r2SCAN+SOC predicts that Al on the Zn site (AlZn) (site 4 of 4) in magnesium zinc oxide MgZn₂O₃ in Pm, #6 (sublattice concentration 1/16) has a calculated largest energy gap near the Fermi level of 1.975 eV and a calculated energy of the lowest unoccupied state relative to the highest occupied state of 0.000 eV. As measured, MgZn2O3 (alloy, P63mc) has a band gap of 3.99 eV (film, optical transmission).
r2SCAN+SOC predicts that the yttrium copper silicide YCuSi in P6₃/mmc, #194 has a density of states N(E) averaged over approximately E_F ± 0.4 eV of 0.417 states/eV per atom.
vdW-DF-cx predicts that the Ni-Cu compound Ni₄Cu in I4/m, #87 has a magnetic moment per atom of 0.41 Bohr magnetons per atom.
DFT-HSE06 gives the (10-10) surface of Ca4Mg3 in R-3 (8.6 Å film) an E_vac − E_F of 3.03 eV.
DFT-HSE06 gives BaAg2SnSe3Te in P1 a calculated largest energy gap near the Fermi level of 0.988 eV and a calculated energy of the lowest unoccupied state relative to the highest occupied state of 0.988 eV.
DFT-HSE06 gives a neutral Ca vacancy (10-fold site) in Ca2Zn2As3 in P-1 (28-atom cell, from the pure elements) (remark: doubtful: it includes the strain energy of another functional's geometry) an E_form of 4.21 eV.
vdW-DF3-opt1 predicts that the Ta-W-Co compound Ta₂WCo₉ in P3̄m1, #164 has a calculated band gap of 0.00 eV.
DFT-r2SCAN predicts that Hf2CBi in P63/mmc has a formation energy from the elements of -0.69 eV atom⁻¹.
BEEF-vdW predicts that the Al₆P₅Sb (100) surface in C2, #5 (slab thickness = 11.8 Å) has an electron affinity of 4.52 eV.
DFT-r2SCAN predicts that the ordered Sr₁.₅Ca₀.₅Zn (110) surface in P4/mmm, #123 (slab thickness = 8.2 Å) (remark: doubtful) has a density of states N(E) averaged over approximately E_F ± 0.2 eV of 0.940 states/eV per atom.
BEEF-vdW predicts that a neutral S vacancy (VS) in a sheet of In₂S₂Se (35-atom cell, chemical potentials of the pure elements) (remark: doubtful: it includes the strain energy of another functional's geometry) has an E_form of 1.59 eV.
DFT-r2SCAN gives a (110) slab of Co-Ag-Al compound CoAg₂Al₂ in I4mm, #107 (slab thickness = 14.6 Å) a magnetic moment per atom of 0.24 Bohr magnetons per atom.